manganese tin carbide (Mn3SnC) (space group No. 115) | optB88-vdW | calculated band-gap energy 0.00 eV [lab value: Mn3SnC (Pm-3m): band gap = 0 eV (a metal, no gap)]